compound  symmetry  system  theory  remark  result  experimental value
CoNiCuSn2  P3m1  +2% biaxial strain in the (11-20) plane  HSE  -  lowest optical phonon frequency at Γ (imaginary shown as negative) 105.1 cm-1  -
trigonal Rb2YScS4  No. 164  lattice fixed to that of Cs2YScS4  HSE  -  calculated energy gap 3.02 eV  -
rhombohedral Hf3W2  No. 166  -  HSE  -  volume 19.5 Å³ per atom  -
orthorhombic GaAl3P3Sb  No. 25  -  AM05  -  volume 22.4 Å³ per atom  -
tetragonal YCoGa5  No. 123  -  HSE  -  volume 16.9 Å³ per atom  -
hexagonal CrAu2  No. 194  -  DFT-LDA  not the ground state  electronic density of states near the Fermi level (within about 0.2 eV) 1.096 states/eV per atom; highest spin magnetic moment among all atomic sites 0.000 Bohr magnetons; degree of spin polarisation around E_F 29.80 %  -
orthorhombic Rb2Li2ZrTe4  No. 21  -  GGA-PBEsol  -  static dielectric constant ε_0 9.4  -
tetragonal In5AsSb4  No. 119  lattice fixed to that of Ga5AsSb4  r2SCAN0  -  calculated E_g (direct) 1.822 eV  -
monoclinic Bi2TaNbO8  No. 5  -  r²SCAN  -  hole effective mass (harmonic mean over directions) 0.719 m_e; maximum zone-centre vibrational frequency of the computational cell 762.0 cm-1; enthalpy of mixing ΔH_mix from the C2/c end members BiNbO4 and BiTaO4 1.085 meV per atom  -
SrGe4O9  C2  on the lattice of CaGe4O9  r²SCAN  -  lowest optical phonon frequency at Γ (imaginary shown as negative) 65.35 cm-1; direction-averaged optical dielectric constant 3.264; orientationally averaged refractive index in the long-wavelength limit 1.807  -
hexagonal TaZn3  No. 187  lattice fixed to that of TaAu3  GGA-PBEsol  -  in-plane ρλ product 9.287 10⁻¹⁶ Ω m²; c-axis resistivity–mean free path product 22.03 10⁻¹⁶ Ω m²  -
PdCo8  I4/mmm  +3% biaxial strain in the (001) plane, other dimensions held  HSE  doubtful: it relaxed to a cell whose proportions differ from the given one's by over 8%  electronic density of states near the Fermi level (within about 0.2 eV) 0.272 states/eV per atom; degree of spin polarisation around E_F -29.45 %; highest spin magnetic moment among all atomic sites 2.251 Bohr magnetons; strain-induced change in total energy 19.20 meV per atom; mean in-plane stress σ_∥ (positive = tensile) 7.746 GPa  -
BiInO3  Pna21  +1.5% biaxial strain in the (010) plane  r2SCAN0  -  calculated energy gap 5.26 eV  -
hexagonal RbAgTe  No. 194  -  MN15  -  calculated energy gap 2.25 eV  -
trigonal Fe2Ga2S5  No. 164  uniaxially strained by +2.4% along [11-20]  PBEsol+SOC  not the ground state  total magnetic moment per atom 0.82 Bohr magnetons per atom  -
rhombohedral Gd6TeO12  No. 148  -  PBEsol+SOC  -  total magnetic moment per atom 2.20 Bohr magnetons per atom  -
L12 MnNi3  -  -0.8% equibiaxial strain in (001)  HSE  -  volume 11.5 Å³ per atom  unstrained MnNi3 (Pm-3m): volume 11.60 Å³/atom (diffraction)
monoclinic Y2Cu3Al  No. 8  -  MACE-MPA-0 (machine-learned potential)  -  volume 18.9 Å³ per atom  -
hexagonal tungsten disilicide  No. 180  -  GGA-PBEsol  -  bulk modulus 235 GPa  WSi2 (I4/mmm): bulk modulus 222 GPa
monoclinic indium oxide  No. 12  -  GGA-PBEsol  without LO-TO splitting  ω_max(Γ) 627 cm-1  In2O3 (cubic bixbyite, Ia-3): highest zone-centre phonon 636.2 cm⁻¹ (single crystal, 10 K, Raman spectroscopy)
tetragonal PdNiGaAl  No. 99  -  DFT-LDA  -  volume 12.6 Å³ per atom  -
Y2ZnIn  P4/mmm  +2.4% uniaxial strain along [001], other dimensions held  HSE  -  lowest optical phonon frequency at Γ (imaginary shown as negative) 98.37 cm-1  -
RuPd5  P-62m  +3% uniaxial strain along [11-20]  GGA-PBEsol  -  electronic density of states near the Fermi level (within about 0.2 eV) 1.888 states/eV per atom; strain-induced change in total energy 7.796 meV per atom; stress along the uniaxial loading direction (positive for tension) 5.603 GPa  -
monoclinic La2Y2PSbBi2  No. 10  +2.4% equibiaxial strain in (100)  GGA-PBEsol  -  lowest optical phonon frequency at Γ (imaginary shown as negative) 50.44 cm-1  -
tetragonal Ca3Zn2Ga  No. 123  +1% equibiaxial strain in (100)  r2SCAN+SOC  -  volume 24.6 Å³ per atom  -
orthorhombic Pt2SeS  No. 69  -2.25% strain along [100], no Poisson relaxation  DD-r2SCANH  -  calculated energy gap 0.99 eV  -
trigonal RbMgInCl6  No. 149  -  PET-OMAD-S (machine-learned potential)  -  G_H 6.54 GPa; E_Hill 17.22 GPa; C11 35.77 GPa; C12 15.77 GPa; C13 11.85 GPa; C33 13.29 GPa  -
rhombohedral RaSrSe2  No. 166  -  r²SCAN  -  m_e* 0.42 m_e  -
Ca4As2BrI  R-3m  +1.5% shear strain between [11-20] and [1-100]  r²SCAN  -  static dielectric constant ε_0 12.3  -
rhombohedral GaAlO3  No. 161  -  r²SCAN  -  E_f -2.68 eV atom⁻¹  -
trigonal SrSnTeO6  No. 149  -  GGA-PBEsol  -  lowest optical phonon frequency at Γ (imaginary shown as negative) 124.3 cm-1; direction-averaged optical dielectric constant 3.522; average κ_L at 300 K 6.793 W/m-K; in-plane (⊥ c) lattice thermal conductivity at 300 K 8.387 W/m-K; κ_ph ∥ c at 300 K 3.606 W/m-K; mean κ_lat of the monoisotopic crystal at T = 300 K 6.882 W/m-K  -
rhombohedral CdHg2Zn2Se5  No. 160  -  GGA-PBEsol  -  bulk modulus 55 GPa  -